Computed values

Calculations on CsCl-type ruthenium aluminide (+1.6% uniaxial deformation along [001]) with PBEsol yield a volume of 13 Å³/atom. Measurements on unstrained RuAl (Pm-3m) find a volume of 13.39 Å³/atom (diffraction).
Calculations on Ti₂ZrC₃ in I4/mmm with PBEsol yield a density of 5.634 g/cm³, a mean distance to the nearest neighbour of 2.137 Å, a lattice constant a of 3.148 Å, a lattice constant c of 13.26 Å and a mean distance from the Zr site to its 6 nearest neighbours of 2.245 Å.